DFT results

With GFN1-xTB (tight binding), we obtain for WNbS₄ (P6̄m2) (+0.8% biaxial strain in the (0001) plane) a cell volume per atom of 17.0 Å³ per atom.
Calculations on Si₈C₇Ge (Pm) (+2.4% uniaxial strain along [001]) with PET-OMAD-S (machine-learned potential) yield a cell volume per atom of 11.6 Å³ per atom.
With r2SCAN meta-GGA, we obtain for anatase-type zirconium oxide (I4₁/amd) (+3% uniaxial strain along [001]) a cell volume per atom of 14.5 Å³ per atom. Experimentally, unstrained ZrO2 (P21/c) has a volume of 11.70 Å³/atom (diffraction).
Calculations on ordered PbS₀.₂₅Se₀.₂₅Te₀.₅ (P3m1) with MACE-MPA-0 (machine-learned potential) yield a cell volume per atom of 40.2 Å³ per atom.
With PBE+D3, we obtain for GaBaLiP₂ (I4̄m2) (-2% uniaxial strain along [001]) a cell volume per atom of 20.8 Å³ per atom.
Calculations on Li₃PSeS₃ (Cm) with MACE-MPA-0+D3(BJ) (machine-learned potential) yield a cell volume per atom of 19.2 Å³ per atom.
Calculations on HfZrNb2N4 (P2/m) with GGA-PBEsol yield a cell volume per atom of 11.0 Å³ per atom.
Calculations on Nb₂TaCN₂ (Imm2) (+3% biaxial strain in the (001) plane) with MACE-MPA-0 (machine-learned potential) yield a cell volume per atom of 11.5 Å³ per atom.
With r2SCAN meta-GGA, we obtain for LiNbO3-type magnesium metatitanate a cell volume per atom of 10.2 Å³ per atom. Experiment gives MgTiO3 (R-3) a volume of 10.26 Å³/atom (diffraction).
With GGA-PBEsol, we obtain for VMnO₂S₂ (Pm) (at 4 GPa) a cell volume per atom of 12.2 Å³ per atom.
Calculations on Cr₄FeMgO₈ (Imm2) (+0.75% uniaxial strain along [100]) with SevenNet-0 (machine-learned potential) yield a cell volume per atom of 11.1 Å³ per atom.
With DFT-LDA, we obtain for ordered PbSe₀.₁₂₅Te₀.₈₇₅ (C2/m) (+0.8% uniaxial strain along [010]) a cell volume per atom of 31.5 Å³ per atom.
With PET-OMat-S (machine-learned potential), we obtain for Ni2InSb (Pmma) (-2% uniaxial strain along [001]) a cell volume per atom of 17.4 Å³ per atom.
Calculations on HfNb5CN5 (P3m1) (at 8 GPa) with r2SCAN meta-GGA yield a cell volume per atom of 10.7 Å³ per atom.
With MACE-MPA-0 (machine-learned potential), we obtain for Al₅Cu₃ (Pm) (-1% uniaxial strain along [100]) a cell volume per atom of 14.3 Å³ per atom.
Calculations on wurtzite AlSb (P63mc) (+0.75% biaxial strain in the (0001) plane) with MACE-MPA-0+D3(BJ) (machine-learned potential) yield a cell volume per atom of 29.2 Å³ per atom. Experiment gives unstrained AlSb (F-43m) a volume of 28.86 Å³/atom (diffraction).